At the DFT-r2SCAN level, BaCaZr2O6 in P4/mmm shows a formation energy per atom of -3.50 eV/atom.
According to DFT-r2SCAN, orthorhombic InSbS4 in Cmmm, No. 65 has a formation energy per atom of -0.24 eV/atom.
According to DFT-PBE, tetragonal intermetallic NiCu in P4/nmm, No. 129 (remark: doubtful: it includes the strain energy of another functional's geometry) has a formation energy per atom of 0.04 eV/atom.
According to PET-MAD-S 1.6+D3(BJ) (machine-learned potential), cubic HfNF in F-43m, No. 216 has a formation energy per atom of -2.64 eV/atom.
At the DFT-PBEsol level, ZrSiS in P4/nmm shows a formation energy per atom of -1.34 eV/atom.
At the MACE-MPA-0 (machine-learned potential) level, a 2D form of ZrPtSe2Te2 shows a formation energy per atom of -0.68 eV/atom.
At the DFT-r2SCAN level, cubic intermetallic MgPt in Pm-3m, No. 221 shows a formation energy per atom of -0.90 eV/atom. When MgPt (P213) is measured, the formation enthalpy is -157 kJ/mol (give or take 0.022, at 298 K, by solution calorimetry).
According to PET-OMat-S (machine-learned potential), orthorhombic intermetallic Au5CuSn2 in Pmm2, No. 25 (remark: doubtful: it relaxed to a cell whose proportions differ from the given one's by over 8%) has a formation energy per atom of -0.06 eV/atom.
According to DFT-PBE, orthorhombic cadmium zinc selenide (Cd3ZnSe4) in Cmmm, No. 65 (remark: doubtful: it includes the strain energy of another functional's geometry) has a formation energy per atom of -0.44 eV/atom.
At the DFT-PBE level, tetragonal strontium hafnium tin oxide (Sr2HfSnO6) in P4/mmm, No. 123 shows a formation energy per atom of -2.80 eV/atom.
According to DFT-PBE, rhombohedral Zr3SiO8 in R-3m, No. 166 has a formation energy per atom of -3.03 eV/atom.
According to DFT-PBE, orthorhombic Sn3GeC2 in Imm2, No. 44 has a formation energy per atom of 0.66 eV/atom.
According to DFT-PBE, α-dicobalt silicide (ferromagnetic) (remark: doubtful) has a formation energy per atom of -0.45 eV/atom. Experiment gives Co2Si (Pnma) a formation enthalpy of -27.6 kcal/mol (298 K, listed as formation energy).
At the DFT-PBE level, rhombohedral TiHfCN in R3m, No. 160 (remark: doubtful: it includes the strain energy of another functional's geometry) shows a formation energy per atom of -1.47 eV/atom.
At the DFT-r2SCAN level, tetragonal Cs2BaSnBr2Cl4 in I4/mmm, No. 139 shows a formation energy per atom of -2.02 eV/atom.
At the DFT-PBE level, tetragonal GeSi3 in P-4m2, No. 115 shows a formation energy per atom of 0.02 eV/atom.
At the DFT-PBEsol level, PdPt3SiGe3 in Pm shows a formation energy per atom of -0.56 eV/atom.
At the DFT-PBEsol level, tetragonal intermetallic TaWRh6 in P4/mmm, No. 123 (remark: doubtful) shows a formation energy per atom of -0.45 eV/atom.
According to MACE-MPA-0 (machine-learned potential), tetragonal HfZrSi2Se8 in I-4m2, No. 119 has a formation energy per atom of -0.70 eV/atom.
According to DFT (LDA), monoclinic W4SeTe7 in Pm, No. 6 (remark: doubtful: it includes the strain energy of another functional's geometry) has a formation energy per atom of -0.15 eV/atom.
According to PBE+D3(BJ), trigonal GaAlAsSb in P3m1, No. 156 has a formation energy per atom of -0.20 eV/atom.
At the revTPSS level, orthorhombic intermetallic TaMo2 in Fmmm, No. 69 (remark: doubtful: it includes the strain energy of another functional's geometry) shows a formation energy per atom of -0.08 eV/atom.
At the PET-OMat-S (machine-learned potential) level, cubic mercury cadmium antimonide (HgCdSb) in F-43m, No. 216 shows a formation energy per atom of 0.14 eV/atom.
According to AM05, rock-salt tin monophosphide in Fm-3m, No. 225 has a formation energy per atom of -0.04 eV/atom.
According to DFT-PBE, tetragonal ScTaO4 (scandium tantalate) in P-4m2, No. 115 (remark: doubtful: it includes the strain energy of another functional's geometry) has a formation energy per atom of -3.00 eV/atom.
According to DFT-PBE, hexagonal WTiP2I2 in P-6m2, No. 187 (remark: doubtful: it includes the strain energy of another functional's geometry) has a formation energy per atom of 0.17 eV/atom.
At the revPBE level, hexagonal intermetallic PdPt5 in P-6m2, No. 187 (remark: doubtful: it includes the strain energy of another functional's geometry) shows a formation energy per atom of 0.04 eV/atom.
At the PET-OMAD-S (machine-learned potential) level, tetragonal scandium yttrium nitride (Sc3Y2N5) in I4/mmm, No. 139 shows a formation energy per atom of -1.96 eV/atom.
At the DFT-PBEsol level, ScGaO3 in R3c shows a formation energy per atom of -2.76 eV/atom.
According to RPBE, trigonal yttrium scandium indium nitride (Y2Sc3InN6) in P3m1, No. 156 (remark: doubtful: it includes the strain energy of another functional's geometry) has a formation energy per atom of -1.25 eV/atom.
According to SevenNet-l3i5 (machine-learned potential), triclinic Hf4SO7 in P1, No. 1 has a formation energy per atom of -3.17 eV/atom.
According to DFT-r2SCAN, trigonal yttrium indium nitride (YInN2) in P-3m1, No. 164 has a formation energy per atom of -0.98 eV/atom.